DFT results

tetragonal W7Mo in P-4m2, #115, -1% uniaxial strain along [110] | r2SCAN | calculated band gap: 0.00 eV
tetragonal SrZnTaO4 in I4mm, #107 | revPBE | calculated band gap: 0.00 eV
Sr2YSbO6 in I4/m | PBE | calculated band gap: 3.67 eV
tetragonal KGeI2Br in P4/mmm, #123, on the lattice of KCdI2Br | AM05 | calculated band gap: 0.31 eV
orthorhombic TaW4Mo3 in Cmmm, #65, +2% uniaxial strain along [010] | r2SCAN | calculated band gap: 0.00 eV
monoclinic SnGeSi6 in Pm, #6, +0.75% uniaxial strain along [010] | HSE06 (remark: doubtful: the step to a band edge, which was taken from another method's bands, may not hold here) | calculated band gap: 0.84 eV
triclinic Cd3Br4Cl2 in P-1, #2 | rev-vdW-DF2 | calculated band gap: 2.64 eV
tetragonal SrCa2F6 in I4/mmm, #139, +3% uniaxial strain along [100], other dimensions held | PBE | calculated band gap: 7.00 eV
monoclinic AsTaBr8 in P2/m, #10 | HSE06@PBE | calculated band gap: 1.24 eV
HfNb2MoN4 in P2/m | PBEsol | calculated band gap: 0.00 eV
rhombohedral AgRuOS in R3m, #160 | PBE | calculated band gap: 0.00 eV
zinc-blende SiGe in F-43m, +1.6% biaxial strain in the (001) plane | GFN1-xTB (tight binding) | calculated band gap: 0.20 eV [observed: Si0.5Ge0.5 (alloy, amorphous): optical gap 1.43 eV (film, hydrogenated a-Si,Ge:H, about 50 at.% Ge, magnetron sputtered, Tauc plot)]
La5ScO9 in Cm | PBEsol0 | calculated band gap: 5.94 eV
2H-tungsten diselenide in P6_3/mmc, #194, -1.5% biaxial strain in the (0001) plane | HSE06@PBE | calculated band gap: 1.29 eV [observed: unstrained WSe2 (P63/mmc): band gap 1.2 eV (indirect)]
hexagonal gallium(II) selenide in P-6m2, #187, +2.4% uniaxial strain along [11-20], other dimensions held | HSE06@PBE | calculated band gap: 1.26 eV [observed: unstrained GaSe (P-6m2): band gap 1.94 eV (band-edge photoluminescence peak)]
tetragonal Al2AsSb in P-4m2, #115, +1% biaxial strain in the (001) plane | BLYP | calculated band gap: 0.82 eV
tetragonal Pb2AlNbO6 in P4/mmm, #123, +1.2% biaxial strain in the (110) plane | PBEsol | calculated band gap: 0.91 eV
cubic titania in Fd-3m, #227 | optB86b-vdW | calculated band gap: 3.38 eV [observed: TiO2 (phase not stated): band gap 3.0 eV (298 K)]
trigonal MgZn2O3 in P3m1, #156, -1.5% biaxial strain in the (10-10) plane | LDA | calculated band gap: 1.44 eV [observed: MgZn2O3 (alloy, P63mc): band gap 3.99 eV (film, optical transmission)]
Hf4Sn2SiGeO16 in P-4m2, +0.8% uniaxial strain along [110] | r2SCAN | calculated band gap: 3.86 eV
trigonal In3ScAl2N6 in P31m, #157, on the lattice of Ga3ScAl2N6 | GW (G0W0 from PBE) | calculated band gap: 2.89 eV
hexagonal palladium monogermanide in P6_3/mmc, #194 | PBEsol | calculated band gap: 0.00 eV
rhombohedral Hg4ZnS5 in R3m, #160 | PBE0+D3(BJ)-ATM | calculated band gap: 1.25 eV
monoclinic MoWTe4 in C2/m, #12 | PBE0 | calculated band gap: 1.84 eV
trigonal CdZnS2 in P3m1, #156, -0.5% biaxial strain in the (0001) plane | mBJ | calculated band gap: 2.84 eV
2H-lead(II) iodide, -1.5% biaxial strain in the (0001) plane | PBE0 | calculated band gap: 3.57 eV [observed: unstrained PbI2 (P-3m1): band gap 2.3 eV]
rhombohedral NiBi2SnO6 in R3, #146 | PBEsol0 | calculated band gap: 4.46 eV
rhombohedral Ag2ClBr in R-3m, #166, +1.5% biaxial strain in the (0001) plane | LDA | calculated band gap: 0.45 eV
orthorhombic Ca2Mg2OF6 in Pmmn, #59, -1% biaxial strain in the (001) plane | PBEsol | calculated band gap: 4.67 eV
cubic Nb6BiSb in Pm-3, #200, -1.5% biaxial strain in the (001) plane | LDA | calculated band gap: 0.00 eV
orthorhombic Hf2MoTi2N5 in Imm2, #44, on the lattice of Hf2ZrTi2N5 | PBE | calculated band gap: 0.00 eV
monoclinic Ga3AlP2As2 in Cm, #8 | PBE+D3(BJ) | calculated band gap: 1.22 eV